triclinic tetrathiafulvalene (C6H4S4) (at 0.5 GPa) was studied in LDA, where its hole effective mass (harmonic mean over directions) equals 2.351 m₀.
IrPtNi3Al5 [P4mm] (+2.4% biaxial strain parallel to (001)) was studied in PBEsol, where its volume per atom equals 12.8 Å^3/atom.
andalusite (Al2SiO5) (shear strain of +5.4% between the [100] and [001] directions) was studied in r2SCAN0, where its calculated E_g equals 7.90 eV. As measured, unstrained Al2SiO5 (andalusite, Pnnm) has a band gap of 9.2 eV (300 K, normal-incidence specular reflectance).
TiNbS [P4/nmm] was studied in GFN1-xTB (tight binding) (remark: doubtful: it relaxed to a cell whose proportions differ from the given one's by over 8%), where its lowest optical phonon frequency at Γ (imaginary shown as negative) equals 105.1 cm⁻¹.
C6H9FO4 [P212121] (at 4 GPa) was studied in HSE06+D3(BJ) (remark: doubtful: the cell isn't fully relaxed), where its volume per atom equals 7.4 Å^3/atom. In experiments on C6H9FO4 (P212121) at ambient pressure, the volume is 8.98 Å³/atom (150 K, diffraction).
Ta4FeIr3 [I4/mmm] was studied in r2SCAN, where its elastic constant C33 equals 451.2 GPa, its elastic constant C44 equals 107.3 GPa, its isotropic Poisson ratio (VRH) equals 0.367, its longitudinal wave velocity of the polycrystalline aggregate equals 4.619 km s⁻¹, its polycrystalline shear wave velocity equals 2.114 km s⁻¹ and its θ_D from the mean sound velocity equals 284.8 K.
α-gallium(III) oxide [R-3c] (shear strain of +2.25% between the [11-20] and [1-100] directions) was studied in PET-OMat-S (machine-learned potential), where its elastic strain energy equals 1.517 meV atom⁻¹ and its τ_shear equals 2.151 GPa.
V2Pd2GeSi [Pmc2_1] was studied in r2SCAN, where its density of states within about 0.4 eV of the Fermi energy equals 0.670 states/eV per atom, its spin polarization P close to the Fermi level equals 24.43 %, its Hill shear modulus equals 71.30 GPa, its VRH Young's modulus equals 180.9 GPa, its maximum local spin moment equals 1.477 Bohr magnetons and its isotropic Poisson ratio (VRH) equals 0.269.
Ca3HfTiO7 [I4mm] was studied in DD-PBE0, where its calculated E_g equals 3.57 eV.
Nb12AlSi5C6 [P-62m] was studied in r2SCAN, where its density of states within about 0.4 eV of the Fermi energy equals 0.360 states/eV per atom.
ordered LaAs0.5Sb0.5 [R-3m] was studied in PBEsol, where its unit cell dimension a equals 4.426 Å, its c equals 21.88 Å, its crystallographic density D_x equals 6.369 g/cc and its mean nearest-neighbour (NN) spacing equals 3.108 Å.
Within rVV10, CdAuF5 [P-1] (remark: doubtful: it includes the strain energy of another functional's geometry) is found to have an E_f of -1.60 eV atom⁻¹.
Co6PtPd [Fm-3m] was studied in PBEsol, where its crystallographic density D_x equals 11.68 g/cc, its mean nearest-neighbour (NN) spacing equals 2.544 Å, its unit cell dimension a equals 7.196 Å and its mean Co-site bond distance (CN = 12) equals 2.544 Å.
AgCuAu3Sn3 [P3m1] (-3% biaxial strain in the (10-10) plane) was studied in PBEsol, where its volume per atom equals 20.5 Å^3/atom.
Within r2SCAN, Ba2PbAl [R3m] is found to have a density of states within about 0.2 eV of the Fermi energy of 0.692 states/eV per atom and an average electron speed at the Fermi level of 3.601 10⁵ m/s.
Within optB88-vdW, C14 YOs2 [P6_3/mmc] (+3.6% biaxial strain parallel to (0001)) is found to have a density of states within about 0.4 eV of the Fermi energy of 1.035 states/eV per atom, an elastic strain energy of 31.44 meV atom⁻¹ and an average in-plane stress (tensile positive) of 8.130 GPa.
Within rev-vdW-DF2, WSSe [P-6m2] is found to have a volume per atom of 19.2 Å^3/atom.
Within r2SCAN50, Ba4Zn2PNAs2 [Pm] (-1.5% biaxial strain in the (001) plane) (remark: doubtful: the step to a band edge, which was taken from another method's bands, may not hold here) is found to have a calculated E_g of 3.20 eV.
Within r2SCAN, CaAlBSnO6 [R3] is found to have a calculated E_g of 3.67 eV.
Within MVS, Y3Sc2InN6 [Pmm2] is found to have a calculated lowest direct band-gap energy E_dir of 1.049 eV.
Within r2SCAN, NaAuI6 [P-1] is found to have a Hill shear modulus of 3.46 GPa, a VRH Young's modulus of 8.83 GPa, an isotropic Poisson ratio (VRH) of 0.276, a longitudinal wave velocity of the polycrystalline aggregate of 1.575 km s⁻¹ and a polycrystalline shear wave velocity of 0.876 km s⁻¹.
Within HSE06, TiNbCo2Si4 [P-4m2] is found to have a calculated E_g of 0.00 eV.
Within r2SCAN, Ni2Au3CuSn6 [P-31c] is found to have a density of states within about 0.4 eV of the Fermi energy of 0.379 states/eV per atom.
LuVNO [P4/mmm] (+1.5% biaxial strain in the (001) plane) was studied in PBEsol, where its magnetic moment per atom equals 0.00 μ_B/atom.